compound & space group & system & measured & method & remark & volume [Å³ per atom] \\
\hline
SrMn2As2 & P-3m1 & - & - & DFT (LDA) & not the ground state & 18.7 \\
ScZrRuRh & F-43m & - & - & DFT (PBEsol) & - & 16.5 \\
Hf2Ti2CN3 & P-3m1 & - & - & r²SCAN+rVV10 & - & 10.7 \\
Zr2TiAu & P4/mmm & - & - & EAM (force field) & - & 20.9 \\
Sb$_{2}$V & I4/mcm, No. 140 & -2% biaxial strain in the (110) plane & unstrained Sb2V (I4/mcm): volume 20.18 Å³/atom (293 K, diffraction) & DFT (r2SCAN) & - & 19.5 \\
GaHgSe & P-6m2, No. 187 & - & - & DFT (PBEsol) & - & 26.5 \\
Ca$_{3}$Mg & Pm-3m, No. 221 & - & - & HISS & - & 38.3 \\
ordered ZnS$_{0.75}$Se$_{0.125}$Te$_{0.125}$ & R3m, No. 160 & - & - & DFT (PBEsol) & - & 20.6 \\